- AlBN2 [No. 6], -1.2% (001) biaxial strain: rev-vdW-DF2 energy relative to the unstrained structure 3.123 meV per atom, average in-plane normal stress (+ tensile, − compressive) -4.273 GPa
- RbLuS2 [No. 166]: DFT (LDA) reciprocal of the direction-averaged inverse hole effective mass 0.478 m₀
- Ga3AlN4 [Pm], Pm order with 38% unlike pairs: DFT-PBEsol unit-cell parameter a 5.476 Å, lattice parameter b 3.164 Å, c 10.28 Å, density 5.446 g cm⁻³, mean nearest-neighbour (NN) spacing 1.922 Å, β angle of the conventional unit cell 90.01 deg
- calcite-type ScBO3 [R-3c]: DFT (r2SCAN) density 3.439 g cm⁻³, mean nearest-neighbour (NN) spacing 1.528 Å, unit-cell parameter a 4.763 Å, c 15.30 Å, average of the 6 shortest interatomic distances from the Sc site 2.127 Å [experiment: density 3.45 g/cm³ (calcite type), a = 4.754, c = 15.277 Å (powder, X-ray diffraction at ambient conditions)]
- Fe6GaSn [No. 123]: DFT (LDA) electronic density of states near the Fermi level (within about 0.2 eV) 0.531 states/eV per atom, spin polarization near the Fermi level -55.27 %, maximum atom-resolved spin moment 2.371 Bohr magnetons
- GeBi2Te4, atomically thin sheet, -0.8% in-plane uniaxial strain perpendicular to the shortest lattice vector: HSE06@PBE EA 4.02 eV
- Hf2WMo2C5 [No. 166], (0001) plane strained biaxially by -3%, remaining dimensions unchanged: DFT-PBE electronic density of states near the Fermi level (within about 0.2 eV) 0.448 states/eV per atom
- zinc metagermanate ilmenite: rigid-ion Morse (force field) B_0 192 GPa